Task: estimate the DFT (r2SCAN) result for TiCu [P4/nmm] (biaxially strained by -3% in the (001) plane).
Answer: density of states within about 0.2 eV of the Fermi level 0.535 states/eV per atom and mean Fermi velocity 4.399 10⁵ m/s

Q: What does PBE+D3(BJ) give for ordered AlTe0.5Se0.5 [R3m] (+0.75% [11-20]/[0001] shear strain)?
A: The computed smallest direct gap is 1.265 eV.

Q: What does DFT (PBEsol) give for α-quartz SiO2 [P3221] (+2% biaxial strain in the (0001) plane)?
A: The lattice constant a is 5.058 Å, the lattice constant c is 5.439 Å, the density is 2.484 g/cm³, the mean distance to the nearest neighbour is 1.622 Å, the shortest distance from Si to its first shell of neighbours is 1.622 Å and the longest distance from Si to its first shell of neighbours is 1.624 Å.
Experiment gives unstrained SiO2 (P3121) a = 4.916, c = 5.409 Å (diffraction). Experiment gives unstrained SiO2 (α-quartz, P3221) a density of 2.648 g/cm³ (calculated from cell).

Task: estimate the DFT (PBE) result for Co2Ag3Ru [P2/m].
Answer: density of states within about 0.2 eV of the Fermi level 1.024 states/eV per atom, spin polarisation near the Fermi level -54.96 % and largest spin moment on one atom 1.672 μB

Q: What does PBE+U give for IrCr2O6 [P42/mnm]?
A: The largest spin moment on one atom is 2.820 μB.

Task: estimate the DFT (PBEsol) result for CaMnBi2 [P4/nmm] (-3% biaxial strain in the (110) plane).
Answer: strain normal to the (110) plane 1.665 %

Q: What does DFT (PBE) give for cupric oxide (CuO) [P4_2/mmc] (+3% [110]/[001] shear strain)?
A: The lowest optical phonon at the zone centre (negative if imaginary) is 172.4 cm⁻¹.

Q: What does MACE-MPA-0 (machine-learned potential) give for SnGeSi2O8 [P3]?
A: The volume is 18.8 Å³/atom.

Task: estimate the HSE06@PBE result for ordered CdS0.5Se0.5 [P3m1] (biaxially strained by +1% in the (0001) plane).
Answer: computed smallest direct gap 1.460 eV

Task: estimate the HSE06@PBE result for ordered InBr0.5I0.5 [Cm].
Answer: computed band gap 0.92 eV

Q: What does DFT-LDA give for SnSi5 [I-4m2]?
A: The volume is 21.5 Å³/atom.

Q: What does DFT (PBE) give for ordered AlP0.25As0.75 [Pc] (remark: doubtful)?
A: The mean electron mass is 0.32 m_e.

Task: estimate the DFT-LDA result for InAlS3 [P6_3/mmc].
Answer: lowest optical phonon at the zone centre (negative if imaginary) -40.20 cm⁻¹

Q: What does DFT (r2SCAN) give for Ba2SrWO6 [R-3] (-0.5% uniaxial strain along [0001])?
A: The lattice constant a is 6.147 Å, the lattice constant c is 14.56 Å, the density is 6.713 g/cm³, the mean distance to the nearest neighbour is 2.138 Å, the shortest distance from Ba to its first shell of neighbours is 2.700 Å and the longest distance from Ba to its first shell of neighbours is 3.134 Å.

Q: What does DFT (PBEsol) give for CoZnSiO4 [Imma]?
A: The mean electron mass is 2.27 m_e.

Q: What does DFT (PBEsol) give for MgZnSnO4 [Imma] (biaxially strained by +1.6% in the (001) plane)?
A: The computed smallest direct gap is 0.855 eV.

Task: estimate the DFT (r2SCAN) result for CSi7 [P-43m].
Answer: Poisson's ratio (Hill average) 0.206, Vickers hardness (empirical estimate) 12.50 GPa, longitudinal speed of sound in a polycrystal 9.448 km/s, transverse speed of sound in a polycrystal 5.746 km/s and elastic Debye temperature 731.2 K

Q: What does DFT (PBEsol) give for FeGa4 [Im-3m] (remark: doubtful)?
A: The density of states within about 0.4 eV of the Fermi level is 0.751 states/eV per atom.

Q: What does rev-vdW-DF2 give for Cd2Ga2O5 [P-3m1] (under an applied pressure of 4 GPa)?
A: The lowest optical phonon at the zone centre (negative if imaginary) is 47.48 cm⁻¹.

Task: estimate the DFT (PBE) result for a sheet of WHfS3Se.
Answer: computed band gap 0.00 eV

Q: What does DFT-LDA give for SiSn [R-3m]?
A: The density of states within about 0.2 eV of the Fermi level is 0.237 states/eV per atom.

Task: estimate the SevenNet-0 (machine-learned potential) result for La2TiO5 [Pnma] (-1% biaxial strain in the (010) plane).
Answer: energy relative to the unstrained cell 1.637 meV/atom and mean in-plane stress, positive in tension -1.686 GPa

Task: estimate the SevenNet-0 (machine-learned potential) result for face-centered cubic gold.
Answer: longitudinal speed of sound in a polycrystal 2.840 km/s, transverse speed of sound in a polycrystal 0.665 km/s and elastic Debye temperature 86.07 K
Experiment gives it a longitudinal speed of sound of 3.24 km/s (polycrystal, 295 K), a transverse speed of sound of 1220 m/s and a Debye temperature of 165 K (compiled low-temperature limit).

Q: What does DFT (PBEsol) give for YAlN2 [C2]?
A: The hole mass (harmonic mean over directions) is 0.457 m_e.

Task: estimate the DFT (PBEsol) result for VFe [Pm-3m].
Answer: elastic constant C12 205.6 GPa, elastic constant C44 75.89 GPa, largest spin moment on one atom 0.924 μB, Poisson's ratio (Hill average) 0.380, longitudinal speed of sound in a polycrystal 6.405 km/s and transverse speed of sound in a polycrystal 2.821 km/s
Measurements on it find an ordered moment of 0.9 μB (for Fe, ordered alloy, sublattice average, slight atomic disorder, neutron diffraction).

Task: estimate the WC result for Sn3SiGe4 [Cm] (+0.5% biaxial strain in the (001) plane).
Answer: computed band gap 0.00 eV

Q: What does PET-OMat-S (machine-learned potential) give for LiIn [Pm-3m]?
A: The shear modulus (Hill average) is 18.74 GPa, the Young's modulus (Hill average) is 46.38 GPa, the elastic constant C11 is 41.53 GPa, the elastic constant C12 is 23.36 GPa, the elastic constant C44 is 30.30 GPa and the Poisson's ratio (Hill average) is 0.237.

Task: estimate the DFT (PBE) result for MgPbPt6O8 [Pm-3].
Answer: density 12.69 g/cm³, mean distance to the nearest neighbour 2.135 Å, lattice constant a 5.850 Å and mean distance from the Pb site to its 8 nearest neighbours 2.747 Å

Q: What does optB88-vdW give for TaWS4 [P-6m2]?
A: The energy of formation is -1.16 eV/atom.

Q: What does DFT (r2SCAN) give for ZB indium phosphide?
A: The volume is 25.7 Å³/atom.
Experimentally, InP (F-43m) has a volume of 25.03 Å³/atom (diffraction).

Q: What does SevenNet-l3i5 (machine-learned potential) give for Ni4Cd3Si3 [Pm] ((100) in-plane biaxial strain of +2.4%, no out-of-plane cell relaxation)?
A: The energy relative to the unstrained cell is 13.72 meV/atom and the mean in-plane stress, positive in tension is 5.725 GPa.

Q: What does rev-vdW-DF2 give for NbPI [P-6m2] (at 1 GPa)?
A: The density of states within about 0.2 eV of the Fermi level is 0.676 states/eV per atom.